Calculated properties

| Compound | Symmetry | System | Theory | Remark | net magnetic moment μ [Bohr magnetons per atom] | measured |
|---|---|---|---|---|---|---|
| CoNi3B2 | Fmm2, No. 42 | - | DFT-LDA | - | 0.1 | - |
| Rh3Ni5 | Cmmm, No. 65 | - | GGA-PBEsol | doubtful | 0.2 | - |
| RhMnSe4 | P2/m | sheet, 2 layers | rev-vdW-DF2 | doubtful: this method may have relaxed the cell to another structure than the given one | 0.4 | - |
| MnNi3Ga | C2/c | (001) surface, 8.2 Å film | GGA-PBEsol | - | 0.8 | - |
| TaMoFe4 | P-3m1, No. 164 | - | PBEsol+SOC | doubtful | 0.3 | - |
| (11-20)-oriented ZrCrAlC surface | P-6m2, No. 187 | 4.6 Å thick film | GGA-PBEsol | - | 0.0 | - |
| Heusler TaCo2Al | - | - | DFT-LDA | - | 0.3 | saturation moment per atom 0.375 μB |
| corundum-type V2O3 | R-3c, No. 167 | - | r2SCAN meta-GGA | - | 0.8 | - |
| FeGa2Al6 | - | (10-10) film, roughly 12 angstroms thick, using the ordered phase's crystallographic axes | r2SCAN meta-GGA | - | 0.1 | - |
| Ti4IrCo | P4/mmm, No. 123 | - | HISS | - | 0.1 | - |
| (110)-oriented TaRuCoGa surface | F-43m, No. 216 | 8.5 Å thick film | HISS | - | 0.3 | - |
| PtCuAl | - | (110) film, roughly 8 Å in thickness, outermost Cu sites occupied by Co | r2SCAN meta-GGA | - | 0.4 | - |
| Cs4RuO4 | I4/m | (001) surface, 5.9 Å film | HSEsol | not the ground state | 0.2 | - |
| beta-RbCrCl3 | C2/m, No. 12 | - | HISS | not the ground state | 0.8 | - |
| Mn4CoNiAl2 | P-4m2, No. 115 | - | SOGGA | doubtful | 0.5 | - |
| Fe4PtNi | Pmmm, No. 47 | - | HSE06 hybrid DFT | - | 2.2 | - |